First-principles data

HSE predicts that Ag2GaIn2Sn3 (C222, #21) (+2% (100) biaxial strain) (remark: doubtful: it relaxed to a cell whose proportions differ from the given one's by over 8%) has an atomic volume of 24.0 A^3/atom.
r²SCAN gives Cd5Zn2STe6 (Cm) an atomic volume of 31.7 A^3/atom.
rev-vdW-DF2 gives S6Sn2W (C2/m, #12) (+1% uniaxial deformation along [010]) an atomic volume of 22.5 A^3/atom.
r2SCAN+SOC predicts that Cu3In8Ir (Pm-3m, #221) has an atomic volume of 21.0 A^3/atom.
Measurements on C8H10N2 (P21/c) at ambient pressure find a volume of 9.35 Å³/atom (295 K, diffraction). HSE06+D3(BJ) gives C8H10N2 (P21/c, #14) (pressure: 8 GPa) an atomic volume of 6.7 A^3/atom.
r²SCAN gives CaIn7MgSr (P-4m2, #115) an atomic volume of 28.0 A^3/atom.
Measurements on WIr3 (P63/mmc) find a volume of 14.35 Å³/atom (diffraction). LAK gives WIr3 (Pm-3m) an atomic volume of 14.8 A^3/atom.
GGA-PBEsol predicts that S6V5 (P-31c, #163) has an atomic volume of 13.8 A^3/atom.